Simulation summary

At the PBEsol level, rhombohedral Al4 As4 B3 P3 (R3m, rhombohedral) shows a formation energy of -0.06 eV/atom.
According to GW (G0W0@r²SCAN), orthorhombic Mg4 S7 Sn3 (Imm2, orthorhombic) (at 2 GPa) has a theoretical band gap of 0.54 eV.
According to r²SCAN, cubic Fe (Fm-3m, cubic) has a density of states within about 0.2 eV of the Fermi level of 0.815 states/eV per atom, a mean Fermi velocity of 4.369 10⁵ m/s and a spin polarisation near the Fermi level of -68.03 %.
At the r²SCAN level, double perovskite LiLa2NbO6 ((001) biaxial strain, ε_∥ = +2.4%, ε_⊥ = 0) shows an energy relative to the unstrained cell of 9.623 meV/atom and a mean in-plane stress, positive in tension of 5.054 GPa.
According to PBEsol, monoclinic Ba1 O5 Pb1 Zr1 (C2/c, monoclinic) (+0.5% (100) biaxial strain) has a hole mass (harmonic mean over directions) of 0.680 m_e, an energy relative to the unstrained cell of 0.338 meV/atom and a mean in-plane stress, positive in tension of 0.960 GPa.
At the TM level, monoclinic B2 Ga1 In1 P4 (C2, monoclinic) (C2 ordering) shows a theoretical band gap of 0.35 eV.
At the HSE06 level, hexagonal Ni1 Pd5 (P-62m, hexagonal) (remark: doubtful: the run may have ended in a false, metastable or unconverged electronic or spin state) shows a density of states within about 0.2 eV of the Fermi level of 0.597 states/eV per atom and a spin polarisation near the Fermi level of -66.42 %.
According to r²SCAN, monoclinic Al5 Ni1 Ti1 W1 (P2, monoclinic) has a reflectance at 589 nm of 47.40 %, a refractive index at 589 nm of 3.511, an extinction coefficient at 589 nm of 2.520, a refractive index at 193 nm of 1.791 and an extinction coefficient at 193 nm of 2.901.
At the SevenNet-0 (machine-learned potential) level, ScGaN2 (R-3m) (on the lattice of InGaN2) shows a lowest optical phonon at the zone centre (negative if imaginary) of -101.2 cm⁻¹.
According to rev-vdW-DF2, rhombohedral In1 Sb1 Se1 Te2 (R3m, rhombohedral) has a median energy of the optical transitions of 1.642 eV.
At the HSE06 level, orthorhombic Ag3 Ba2 Sn3 Sr1 Y3 (Imm2, orthorhombic) (+2% (100) biaxial strain) shows a density of states within about 0.4 eV of the Fermi level of 0.447 states/eV per atom, an energy relative to the unstrained cell of 5.146 meV/atom and a mean in-plane stress, positive in tension of 1.356 GPa.
According to PET-OMAD-S (machine-learned potential), trigonal Al1 Hf1 N3 Nb1 (P-3m1, trigonal) (P-3m1 ordered phase, 0% dissimilar pairs) has a volume of 10.1 Å³/atom.
At the rVV10 level, orthorhombic C5H5NO3 (Pnma, orthorhombic) (at 2 GPa) shows a volume of 8.8 Å³/atom. In the lab, C5H5NO3 (Pnma) at ambient pressure shows a volume of 10.29 Å³/atom (293 K, diffraction).
According to PBEsol, monoclinic Ag2 Mg1 S1 Sn1 Te3 (Cc, monoclinic) (remark: doubtful: the gap is so narrow that the bands may be crossed or inverted) has a theoretical band gap of 0.08 eV.
At the r²SCAN level, hexagonal Al1 Ru9 (P-6m2, hexagonal) shows a volume of 13.6 Å³/atom.
According to r²SCAN, monoclinic Cd3 Se2 Te2 Zn1 (Pm, monoclinic) (P1 ordered phase, 58% dissimilar pairs) (remark: doubtful: it includes the strain energy of another functional's geometry) has a formation energy of -0.65 eV/atom.
According to r²SCAN, BaInP (P63/mmc) has a formation energy of -0.65 eV/atom.
At the BEEF-vdW level, Pd5NiGe4 (Pm) (remark: doubtful: it includes the strain energy of another functional's geometry) shows a formation energy of -0.32 eV/atom.
At the r²SCAN level, tetragonal Ir3 Nb2 (I4/mmm, tetragonal) shows a volume of 16.1 Å³/atom.
According to MACE-MPA-0 (machine-learned potential), trigonal Mo2 Se2 Te4 V1 (P3m1, trigonal) (remark: doubtful: it includes the strain energy of another functional's geometry) has a formation energy of -0.42 eV/atom.
At the PET-OMAD-S (machine-learned potential) level, rhombohedral Ge1 Pb4 Se4 Te1 (R3m, rhombohedral) shows a formation energy of -0.43 eV/atom.
According to MVS, hexagonal Ga5 La3 Ni1 (P-62m, hexagonal) has a density of states within about 0.2 eV of the Fermi level of 0.434 states/eV per atom.
At the HSE06+D3(BJ) level, orthorhombic Au2 Ge1 Se3 (Cmc21, orthorhombic) (-1.5% (100) biaxial strain) shows a theoretical smallest direct gap of 1.855 eV.
At the PET-OMat-S (machine-learned potential) level, V5Co (Cmmm) (+1.5% biaxial strain in the (001) plane) shows a volume of 12.9 Å³/atom.